Ca3PI3 (I4132): calculated and measured properties

Lattice constant a
- calculated, r2SCAN meta-GGA: 12.39 Å
- calculated, DFT (PBEsol): 12.19 Å
- expt.: 12.315 Å (diffraction)

Volume
- calculated, r²SCAN+rVV10: 32.92 Å³/atom
- calculated, r2SCAN meta-GGA: 33.88 Å³/atom
- expt.: 33.35 Å³/atom (diffraction)